Computed values

- AlCoPt2 [P4/mmm]: PBEsol (remark: without LO-TO splitting) highest Γ-point phonon frequency 279 cm-1
- SnIn2CuAu2 [R3m]: PET-MAD-S 1.6 (machine-learned potential) elastic modulus C11 93.65 GPa, elastic modulus C12 67.30 GPa, elastic modulus C13 64.69 GPa, elastic modulus C33 108.4 GPa, elastic modulus C44 0.80 GPa
- 3R-copper aluminum oxide: PBEsol static relative permittivity 9.6; vs lab value: static permittivity = 9.3 (single crystal, in the basal plane, infrared reflectance and fringe fit)
- BiAgFr2Cl6 [Fm-3m]: PET-MAD-S 1.6 (machine-learned potential) average volume per atom 31.5 Å3/atom
- MgAl2Se4 [Cccm]: PBEsol heat of formation -0.85 eV/atom
- beta-magnesium silicide, (110)-plane biaxial strain: +3%, cell clamped out of plane: r2SCAN softest optical mode frequency at q = 0 (negative if unstable) 236.1 cm-1
- ZnRh2Cu [I-4m2]: PBEsol orientation-averaged ρλ product 10.23 10⁻¹⁶ Ω m², ρ_0λ within the basal plane 9.338 10⁻¹⁶ Ω m², bulk resistivity × MFP, c direction 12.66 10⁻¹⁶ Ω m², Hill-averaged Poisson ratio 0.359, longitudinal wave velocity of the polycrystalline aggregate 5.245 km/s, aggregate shear-wave velocity V_S 2.462 km/s
- ZrHfN2O [I4mm], under an applied pressure of 6 GPa: LDA (VWN) calculated minimum vertical band gap 1.992 eV
- NbFeNiGa [I-4m2]: r2SCAN D(E) averaged from about 0.4 eV below to about 0.4 eV above E_F 0.387 states/eV per atom, degree of spin polarisation around E_F 17.47 %, largest atomic spin magnetic moment 1.527 Bohr magnetons
- WGaS4 [C2/m]: r2SCAN (remark: doubtful: the gap is so narrow that the bands may be crossed or inverted) calculated energy band gap 0.08 eV
- AlRh2Nb [P4/mmm], lattice fixed to that of MoRh2Al: r2SCAN D(E) averaged from about 0.2 eV below to about 0.2 eV above E_F 0.490 states/eV per atom, Fermi-surface average of v_F 6.253 10⁵ m/s, directionally averaged bare plasma frequency 6.633 eV, free-carrier plasma energy in the ab plane 6.557 eV, c-axis unscreened plasma energy 6.781 eV, orientation-averaged ρλ product 8.156 10⁻¹⁶ Ω m²
- Zn2CdSeTe2 [P2], [010] axis strained uniaxially by +1.2%: PBEsol softest optical mode frequency at q = 0 (negative if unstable) 23.08 cm-1
- beryllium oxide [F-43m], +2% equibiaxial strain in (110): Tersoff (force field) average volume per atom 7.7 Å3/atom; vs lab value: unstrained BeO (P63mc): volume = 6.90 Å³/atom (diffraction)
- Na2SrPbBr6 [R3]: HSE06 theoretical density 3.976 g cm⁻³, average nearest-neighbor distance ⟨d_NN⟩ 2.974 Å, lattice parameter a 7.615 Å, lattice parameter c 20.46 Å, ⟨d⟩ from the Pb site to its 6 NNs 3.050 Å
- beta-cristobalite SiO2 [I-42d], +4.5% biaxial strain in the (110) plane: optB88-vdW softest optical mode frequency at q = 0 (negative if unstable) 127.8 cm-1
- HgBaKSb [F-43m]: PBEsol directionally averaged hole effective mass (harmonic mean) 0.395 mₑ, G_H 16.25 GPa, Young's modulus (Voigt–Reuss–Hill average) 40.39 GPa, elastic modulus C11 43.10 GPa, elastic modulus C12 17.65 GPa
- Pb3CdSSe3 [Imm2]: r2SCAN+rVV10 lattice parameter a 4.103 Å, length of lattice vector b 8.550 Å, lattice parameter c 12.26 Å, theoretical density 7.745 g cm⁻³, average nearest-neighbor distance ⟨d_NN⟩ 2.774 Å, minimum first-shell coordination distance d_min of Pb 2.690 Å
- CaB2C2 [Pnnm]: LDA bulk modulus 135 GPa
- titanium monoselenide [P63/mmc], [0001] axis strained uniaxially by +1%: r2SCAN average volume per atom 17.2 Å3/atom; vs lab value: unstrained TiSe (P63/mmc): volume = 17.06 Å³/atom (diffraction)
- PbNb2O6 [C2/m], +3% biaxial strain in the (001) plane, other dimensions held: ωB97X calculated energy band gap 8.91 eV
- BaZrF6 [Fm-3m]: r2SCAN heat of formation -4.11 eV/atom
- Zn2CdS2Se [C222], +0.5% equibiaxial strain in (001): PBEsol (remark: without LO-TO splitting) highest Γ-point phonon frequency 308 cm-1
- TaSrNO2 [P4mm]: PBEsol Debye temperature derived from elastic moduli 476.2 K
- PtRh2Ti3 [P4/mmm], lattice fixed to that of Sc3Rh2Pt: HSE06 calculated energy band gap 0.00 eV
- In2Sc2YN5 [Cm], +3% equibiaxial strain in (001): PBEsol (remark: doubtful) static relative permittivity 84.3
- AgAu3 [Pmm2]: HSE06 D(E) averaged from about 0.4 eV below to about 0.4 eV above E_F 0.226 states/eV per atom
- MgSr2Te3 [P-3m1]: PET-OMat-S (machine-learned potential) G_H 19.66 GPa, Young's modulus (Voigt–Reuss–Hill average) 49.91 GPa, elastic modulus C11 57.93 GPa, elastic modulus C12 24.58 GPa, elastic modulus C13 24.40 GPa, elastic modulus C33 62.30 GPa
- ZnCd3S3Te [Pm], -0.5% equibiaxial strain in (010): r2SCAN softest optical mode frequency at q = 0 (negative if unstable) 41.32 cm-1
- C4SiGe5 [Cm]: PET-OMat-S (machine-learned potential) G_H 65.20 GPa, Young's modulus (Voigt–Reuss–Hill average) 166.4 GPa, Hill-averaged Poisson ratio 0.276, Vickers hardness predicted by an empirical model 9.845 GPa, longitudinal wave velocity of the polycrystalline aggregate 6.323 km/s, aggregate shear-wave velocity V_S 3.517 km/s
- Ag5Pd [Cmmm], +0.8% equibiaxial strain in (100): PBEsol softest optical mode frequency at q = 0 (negative if unstable) 100.5 cm-1
- ordered Ba0.25Sr0.75S [Cmmm]: PBEsol static relative permittivity 12.5
- MgHfPt2 [Fm-3m]: HSE06 average volume per atom 16.9 Å3/atom